DFT results

Within DFT-r2SCAN, Y2Nb4In3C3 in C2/c is found to have a volume per atom of 18 Å³/atom.
In the lab, Hg3O2(SO4) (P31) shows a volume of 14.37 Å³/atom (diffraction). Within DFT-r2SCAN, schuetteite (basic mercuric sulfate) in #144 is found to have a volume per atom of 15 Å³/atom.
Within r2SCAN+U, Ca$_{2}$MnTaO$_{6}$ in #2 is found to have a volume per atom of 12 Å³/atom.
Within r2SCAN+rVV10, CuAsCl in #166 is found to have a volume per atom of 21 Å³/atom.
When MgGeO3 (C2/c) is measured, the volume is 10.88 Å³/atom (293 K, diffraction). MgGeO$_{3}$ (magnesium metagermanate) in #51 was studied in DFT-r2SCAN, where its volume per atom equals 11 Å³/atom.
When CsAg7S4 (P4/n) is measured, the volume is 21.90 Å³/atom (296 K, diffraction). Within DFT-r2SCAN, CsAg$_{7}$S$_{4}$ in #85 is found to have a volume per atom of 22 Å³/atom.
Within r2SCAN+U+rVV10, LiAgCuBr$_{4}$ in #74 is found to have a volume per atom of 23 Å³/atom.
Cs4TlMn3Br12 in Im-3m was studied in r2SCAN+U+rVV10, where its volume per atom equals 33 Å³/atom.
In$_{2}$PuO$_{6}$ in #136 was studied in r2SCAN+U, where its volume per atom equals 13 Å³/atom.
Within r2SCAN+rVV10, Ca2SnGeSe4 in P2/m is found to have a volume per atom of 26 Å³/atom.
Zr$_{3}$Ni$_{2}$PdAl$_{3}$ in #189 was studied in DFT-r2SCAN, where its volume per atom equals 17 Å³/atom.
K$_{4}$Np$_{3}$VTe$_{8}$ in #166 was studied in r2SCAN+rVV10, where its volume per atom equals 35 Å³/atom.
Within DFT-r2SCAN, Li$_{3}$Y$_{3}$ZrO$_{8}$ in #21 is found to have a volume per atom of 13 Å³/atom.
Within r2SCAN+U, Cs2CoPd3F12 in P-1 is found to have a volume per atom of 17 Å³/atom.
Within DFT-r2SCAN, Ni$_{2}$FeAl in #139 is found to have a volume per atom of 12 Å³/atom.
Within DFT-r2SCAN, YCoGa in #189 is found to have a volume per atom of 18 Å³/atom.